First-principles data

| crystal | space group | system | method | result | observed |
|---|---|---|---|---|---|
| cubic Sn$_{6}$SiO$_{8}$ | #216 | at 7.5 GPa | HISS | volume 16 Å³/atom | Sn6SiO8 (P63mc) at ambient pressure: volume 18.77 Å³/atom (diffraction) |
| D019 WCo$_{3}$ | - | under biaxial strain of -1% in the (0001) plane | r²SCAN | magnetic moment 0.4 μB/atom | - |
| tetragonal Mn$_{4}$Fe$_{2}$AlPb | #139 | - | WC | magnetic moment 1.5 μB/atom | - |
| monoclinic BiSbTe$_{2}$Cl$_{2}$ | #6 | - | rVV10 | formation energy -0.6 eV/atom | - |